Computed values

At the hybrid DFT (HSE06) level, Al1 Mg6 Zn1 (Cmmm, no. 65) shows a density of states within about 0.4 eV of the Fermi level of 0.318 states/eV per atom. At the vdW-DF2 level, the neutral V_Si defect (next to 4 Ge) in C1 Ge4 Si4 Sn1 (I4̄m2, no. 119) (50-atom host supercell) shows a density of states within about 0.4 eV of the Fermi level of 0.147 states/eV per atom. At the MACE-MPA-0 (machine-learned potential) level, the neutral Cs_Rb defect in As2 Au3 Cs1 Rb2 (R3̄m, no. 166) (32-atom supercell, elemental reference states) shows a defect formation energy of 0.01 eV. At the r2SCAN+D3(BJ)+SOC level, the neutral Se_Te defect (site 1 of 4) in Hf3 Se6 Te4 Zr2 (P3m1, no. 156) (45-atom host supercell) shows a density of states within about 0.4 eV of the Fermi level of 0.205 states/eV per atom. According to hybrid DFT (HSE06), the (100) surface of ZrNiGe (Pnma) (6.5 Å film) has a work function of 4.31 eV. At the SevenNet-0 (machine-learned potential) level, the neutral V_Mg defect (12-fold site) in Ag7 Ga2 Mg3 (I4/mmm, no. 139) (24-atom supercell, elemental reference states) (remark: doubtful: it relaxed to a cell whose proportions differ from the given one's by over 8%) shows a defect formation energy of 1.47 eV. As measured, Pb2CoTeO6 (P21/c) has an ordered moment of 2.43 μB (for Co, at 5 K, by neutron diffraction, on a powder). According to MVS, Pb2CoTeO6 (C2/m) has a largest spin moment on one atom of 2.747 μB. At the hybrid DFT (HSE06) level, Ti2TaSi4Ge2 (C2) shows a density of states within about 0.4 eV of the Fermi level of 0.246 states/eV per atom and an energy of mixing from Ti2TaGe6 and Ti2TaSi6 in the C222 structure of 15.01 meV/atom. At the DFT (r2SCAN) level, Cd5HgS3Se3 (P3m1) shows a calculated widest gap near the Fermi level of 0.580 eV and a calculated gap between filled and empty levels of 0.580 eV. According to hybrid DFT (HSE06), the (110) surface of Mo5 Nb4 Ta1 (P4/mmm, no. 123) (4.5 Å thick film) has a density of states within about 0.2 eV of the Fermi level of 0.910 states/eV per atom. According to DFT (r2SCAN), the Ge_Ga defect (site 2 of 2) in Al3 Ga2 In1 Sb6 (Cm, no. 8) (1 out of 6) has a calculated widest gap near the Fermi level of 0.419 eV and a calculated gap between filled and empty levels of 0.000 eV. According to DFT-PBEsol, Sr5V4O15 (P-3m1) (remark: doubtful: two programs disagree under PBEsol) has an energy of formation of -2.84 eV/atom. According to DFT (LDA), the (001) surface of clinopyroxene CaZnGe₂O₆ (C2/c, no. 15) (7.9 Å thick film) has a calculated smallest direct gap of 2.654 eV. According to DFT (r2SCAN), Mo1 Ta3 (I4/mmm, no. 139) has a density of states within about 0.4 eV of the Fermi level of 1.034 states/eV per atom. According to hybrid DFT (HSE06), Ni3 Ru1 Ti4 (P4/mmm, no. 123) has a density of states within about 0.4 eV of the Fermi level of 0.834 states/eV per atom. According to HISS, Ir1 Ni3 (P4/mmm, no. 123) (remark: doubtful: the cells may be in different spin or electronic states, so their differences needn't come from the stated change) has a density of states within about 0.2 eV of the Fermi level of 0.477 states/eV per atom, a spin polarisation near the Fermi level of -50.15 % and a largest spin moment on one atom of 1.034 μB.